First-principles data

Compound & Symmetry & Theory & ΔH$_{f}$ [eV atom⁻¹] & expt. \\
\hline
Sr$_{2}$C$_{6}$P & #187 & r²SCAN+rVV10 & -0.40 & - \\
Ba$_{2}$NH & #166 & r²SCANh & -0.66 & - \\
TlGeBrF$_{2}$ & #11 & r²SCAN+rVV10 & -1.68 & - \\
NiCu$_{4}$Zn & #65 & r2SCAN & -0.06 & - \\
Cs$_{3}$NaGe$_{4}$ & #63 & r2SCAN & -0.30 & - \\
AuAlGeS$_{4}$ & #82 & r²SCAN+rVV10 & -0.58 & - \\
SrScHO$_{2}$ & #127 & r2SCAN & -2.68 & - \\
La$_{2}$Th & #139 & r2SCAN & 0.00 & - \\
NaLi$_{3}$Zn$_{2}$I$_{8}$ & #81 & r²SCAN+rVV10 & -1.05 & - \\
Sr$_{2}$Nb$_{2}$O$_{7}$ & #36 & r2SCAN & -3.20 & - \\
InAlO2 & R32 & r2SCAN & -2.26 & - \\
ScTiCo6 & Fm-3m & r2SCAN & -0.08 & - \\
Nb$_{3}$Re & #71 & PBEsol & -0.19 & - \\
CsCu$_{2}$Br$_{3}$ & #63 & r2SCAN & -0.94 & - \\
BaHf2N3 & I4/mmm & PBEsol & -1.48 & - \\
Zr$_{2}$Ga & #140 & r2SCAN & -0.53 & formation enthalpy = -160.2 kJ/mol, or -0.5535 eV/atom (powder, high-temperature direct synthesis calorimetry) \\